SCAN run on Cr1 Ir3 [#221] finished: magnetic moment = 0.3 μB/atom
r2SCAN run on Sc2Ti2GaGe [P4/nmm], 2 + 2 superlattice finished: density of states within about 0.4 eV of the Fermi level = 0.855 states/eV per atom
PET-OMat-S (machine-learned potential) run on N2 Sn1 Sr1 [#122] finished: volume = 18 Å³/atom
PBEsol run on titanium tin carbide MAX phase finished: density of states within about 0.4 eV of the Fermi level = 0.482 states/eV per atom
MACE-MPA-0 (machine-learned potential) run on Al1 Re2 V2 W1 [#44], 1:1 superlattice finished: elastic Debye temperature = 331.6 K
HSE06 run on Al2 Ni1 Pd1 Tc2 Ti2 [#115], 2:2 superlattice finished: calculated band gap = 0.0 eV
PBEsol run on Fe1 Se2 Zr6 [#189] finished: density of states within about 0.4 eV of the Fermi level = 0.811 states/eV per atom
TM run on Ca2 Pt2 Zn1 [#71] finished: density of states within about 0.4 eV of the Fermi level = 0.390 states/eV per atom
AM05 run on ordered ScIr2Sn0.5Ge0.5 [#123], 1:1 superlattice finished: density of states within about 0.4 eV of the Fermi level = 0.256 states/eV per atom
LDA run on Ga1 Li1 Ni1 Ru1 [#216] finished: density of states within about 0.4 eV of the Fermi level = 0.984 states/eV per atom
PBEsol run on As1 Ir1 La1 [#109] finished: formation energy = -1.0 eV/atom
HSE06+D3 run on At2 Ba1 [#164] finished: calculated band gap = 3.9 eV
r2SCAN run on Ta4 V1 W1 [#47], 1:1 superlattice finished: mean distance from W to its 8 nearest neighbours = 2.777 Å
SevenNet-l3i5 (machine-learned potential) run on ordered CuAl0.5Ga0.5O2 [#10], 1:1 superlattice finished: volume = 11 Å³/atom
r2SCAN run on ZrNiAuAl [P-3m1] finished: density of states within about 0.4 eV of the Fermi level = 0.454 states/eV per atom
PBEsol run on Au1 Li1 Se1 [#63] (remark: doubtful: it relaxed to a cell whose proportions differ from the given one's by over 8%) finished: electron effective mass = 0.34 m_e
mBJ run on Be1 Mg2 S1 Se2 [#44] finished: calculated band gap = 4.0 eV
r2SCAN run on ordered Ba0.5Sr0.5O [#187], 1:1 superlattice finished: bulk modulus = 82 GPa
r2SCAN run on Ge1 Si1 Y1 [#191], 1:1 superlattice finished: density of states within about 0.4 eV of the Fermi level = 0.453 states/eV per atom
PBEsol run on Mg1 Ru1 Zn1 [#38] finished: density of states within about 0.4 eV of the Fermi level = 0.740 states/eV per atom
r2SCAN run on Mo3 Nb2 Ta4 W3 [#166], 1:1 superlattice finished: formation energy = 0.0 eV/atom
PET-OMAD-S (machine-learned potential) run on C1 Cu1 N1 Se1 [#160] finished: volume = 19 Å³/atom
PBEsol run on Cr1 Pt2 V1 [#123], 4:4 superlattice finished: volume = 14 Å³/atom
SevenNet-l3i5 (machine-learned potential) run on epsilon-titanium monoxide finished: volume = 10 Å³/atom [experiment: TiO (Fm-3m): volume = 9.89 Å³/atom (diffraction)]